First-principles data

r²SCAN+D4 predicts that laitakarite (Bi$_{4}$Se$_{3}$) (R-3m) has a cell volume per atom of 30.9 A^3/atom. In experiments on it, the volume is 30.08 Å³/atom (diffraction).
DFT (r2SCAN) gives rhombohedral Y$_{2}$ON (R-3m) an optical transmission window width above the lowest-energy plasmon of 1.12 eV, a width of the hyperbolic energy window of 0.00 eV, a C* value in CIELAB colour space of 65, a CIE L* of 90, a CIELAB red–green component of -13 and a CIE 1976 colour parameter b* of 63.
perturbation theory (r²SCAN) predicts that orthorhombic Y$_{2}$Se$_{3}$ (Fddd) has an optical dielectric constant (AMSET input) of 6.3.
DFT (r2SCAN) predicts that a (111)-oriented surface of orthorhombic Pr$_{2}$SeS$_{2}$ (Pnma) has a surface energy σ of 0.66 J m⁻².
r²SCAN+rVV10 gives monoclinic InTi$_{3}$Se$_{6}$ (Cm) a calculated band gap E$_{g}$ of 0.00 eV.
AMSET without the carriers' screening of phonons (r²SCAN's bands fitted to HSE06's, with spin-orbit coupling) predicts that tetragonal AgZn$_{2}$GaSe$_{4}$ (I-42m) has a relative contribution of polar optical phonons to hole scattering in the pure crystal at 600 K of 95 %, a p-type power factor anisotropy at 600 K (AMSET, best-axis peak over worst-axis value at the same doping) of 1.0, a maximum p-type power factor along the best axis at 600 K from AMSET of 11.0 μW/(cm K²), an electrical conductivity σ computed with AMSET for 10¹⁹ cm⁻³ hole doping at 600 K of 18 S/cm and a μ$_{h}$ (p = 10¹⁹ cm⁻³, 600 K, AMSET) of 11 cm2/V·s.
r²SCAN+U gives monoclinic RaCaCrF$_{7}$ (P2$_{1}$/c) (remark: the magnetic order is undecided) a net spin moment of 0.30 μB/atom.
r²SCAN+rVV10 gives orthorhombic BaCaMgAs$_{2}$ (Cmc2$_{1}$) a max. principal κ$_{L}$ (300 K, BTE, r2SCAN) of 2.92 W/m-K.
hybrid DFT (HSE06) gives rhombohedral KPt$_{2}$S$_{3}$ (R-3m) an a-axis lattice thermal conductivity at 300 K (BTE, HSE06) of 4.24 W/m-K, a HSE06-BTE κ$_{l}$ ∥ b at 300 K of 4.24 W/m-K, a phonon thermal conductivity along c at 300 K from Boltzmann transport calculations with the HSE06 hybrid functional of 0.51 W/m-K, a cutoff MFP giving half of the total lattice thermal conductivity at 300 K by the BTE with the HSE06 hybrid functional of 28.3 nm, a HSE06-BTE average κ$_{lat}$ at 300 K with no isotope scattering of 3.04 W/m-K and a 4-phonon scattering normalised by total scattering for heat-transporting modes at 300 K (phonon Boltzmann equation, HSE06 hybrid DFT) of 13.7 %.
DFT (r2SCAN) predicts that a (110)-oriented surface of orthorhombic NaAlP$_{2}$S$_{6}$ (Fdd2) has a surface energy σ of 0.22 J m⁻².
DFT (r2SCAN) gives orthorhombic CaTi$_{2}$SnO$_{6}$ (Pmn2$_{1}$) (gap: G0W0, wavelength: 633, thickness: 500) a calculated E$_{P}$ at the smallest direct gap of 0.05 eV.
DFT (r2SCAN) gives TaNb2B2 (P4/mbm) a root mean square Fermi velocity of 6.27 10⁵ m/s, a plasma frequency along the a axis of 4.12 eV, a plasma frequency ω$_{p}$ along b of 4.12 eV and a plasma energy along the c direction of 5.47 eV.
hybrid DFT (HSE06) predicts that rock salt PbSe (Fm-3m) has a calculated E$_{g}$^dir of 0.77 eV. In experiments on PbSe (Fm-3m), the smallest direct gap is 0.29 eV (rocksalt, 300 K, direct).
the Boltzmann equation for a metal (on r²SCAN's electron-phonon coupling, with PBEsol's spin-orbit correction) gives hexagonal TcIr (P-6m2) a r2SCAN electron mean free path at 300 K, including any spin-orbit correction of 7.0 nm, an intrinsic (phonon-limited) resistivity ρ$_{e}$-ph at T = 300 K (r²SCAN plus SOC correction, if any) of 9.16 micro-ohm cm, a 300 K resistivity of 8-nm-wide square nanowires from r2SCAN, corrected for spin-orbit interaction where applicable of 12.6 micro-ohm cm, a r2SCAN Drude scattering time τ of electrons at 300 K, including any SOC correction of 8.9 fs, a ratio of the largest to the smallest principal resistivity of 1.09 and a ρ$_{ph}$(300 K) along the most conductive axis of 8.67 micro-ohm cm.
DFT (r2SCAN) gives orthorhombic Th$_{5}$SiS$_{4}$ (Immm) a G of 43 GPa and a Young's modulus (Y) of 115 GPa.
DFT (r2SCAN) predicts that Sc4PSe3 (Cmmm) has an ω$_{p}$,mid/ω$_{p}$,max (principal values) of 0.94, a fraction of incident solar radiation absorbed by a flat surface of 54 %, a visible light transmittance of a film 10 nm thick of 69 %, a plasmonic figure of merit −ε′/ε″ at 633 nm of 0.04, an optical reflectivity at a wavelength of 633 nm of 28 % and a 633 nm reflectivity contrast between light polarizations of 8 points.